Calculated properties

TlH2N (space group P21/m) | HSE06 hybrid DFT | calculated Eg (direct): 1.869 eV
CrGa2O8Te (space group Cmmm, orthorhombic), under biaxial strain of +1.2% in the (001) plane | SevenNet-0 (machine-learned potential) | energy relative to the unstrained structure: 2.322 meV/atom | half-trace of the in-plane stress tensor (compression negative): 2.808 GPa
Fe3GaC2 (iron gallium carbide) (space group P6_3/mmc, hexagonal) | HISS (remark: doubtful) | volume: 10.0 Å³/atom
PrAgO3 (praseodymium silver oxide) (space group R-3c, rhombohedral) | DFT (PBEsol) (remark: doubtful: the gap is so narrow that the bands may be crossed or inverted) | calculated bandgap: 0.08 eV
B2K4LiNaP4 (space group Cm, monoclinic), at 3 GPa | SCAN | me*: 0.93 m_0
NaCuSe (sodium copper selenide) (space group Cmme, orthorhombic) | MACE-MPA-0 (machine-learned potential) (remark: doubtful: it relaxed to a cell whose proportions differ from the given one's by over 8%) | heat of formation: -0.55 eV per atom
BCaMg2N3 (space group I4/mmm, tetragonal) | DFT (PBEsol) | stiffness matrix element C13: 65.64 GPa | stiffness matrix element C33: 163.2 GPa | stiffness matrix element C44: 23.50 GPa | isotropic Poisson ratio (VRH): 0.326 | longitudinal wave velocity of the polycrystalline aggregate: 7.522 km/s | speed of sound (shear waves, polycrystal): 3.823 km/s
TiVSi (titanium vanadium silicide) (space group P4/nmm, tetragonal) | HSE06 hybrid DFT (remark: doubtful: the cell is unstable against strain in DFT) | stiffness matrix element C11: 185.2 GPa | stiffness matrix element C12: 228.1 GPa | stiffness matrix element C13: 93.90 GPa | stiffness matrix element C33: 389.9 GPa | stiffness matrix element C44: 110.0 GPa
ScFeO3 (scandium iron oxide) (space group R-3c, rhombohedral) | HSE06 hybrid DFT | max. atomic spin moment ms: 4.251 Bohr magnetons [observed: ScFeO3 (R3c): ordered moment 3.71 μB (for Fe, roughly, at 5 K)]
A15 SbTi3 | r2SCAN meta-GGA | heat of formation: -0.43 eV per atom
NpO2 (space group Fm-3m) | r2SCAN meta-GGA (remark: doubtful) | G_VRH: 69.14 GPa | VRH-averaged elastic modulus E: 187.1 GPa | stiffness matrix element C11: 395.4 GPa | stiffness matrix element C12: 121.2 GPa | stiffness matrix element C44: 42.07 GPa | isotropic Poisson ratio (VRH): 0.353
LiCdCl3 (lithium cadmium chloride) (space group C2/m, monoclinic) | r2SCAN+rVV10 | calculated Eg (direct): 3.931 eV
NiAlCl6 (nickel aluminum chloride) (space group C2/m, monoclinic) | rev-vdW-DF2 | DOS within ~0.4 eV of EF: 0.356 states/eV per atom | spin polarization near the Fermi level: 81.92 % | max. atomic spin moment ms: 0.675 Bohr magnetons
BrCrI2 (space group Ama2, orthorhombic) | rVV10 (remark: not the ground state) | volume: 33.0 Å³/atom
ZrTiPd2Si2 (zirconium titanium palladium silicide) (space group R3m, rhombohedral), under biaxial strain of +2.4% in the (11-20) plane | HSE06 hybrid DFT | volume: 18.0 Å³/atom
Fe-Pt-Ni compound FePt4Ni4 (space group I4/mmm, tetragonal), -2.4% [100] uniaxial strain | r2SCAN meta-GGA | total magnetic moment per atom: 0.87 Bohr magnetons per atom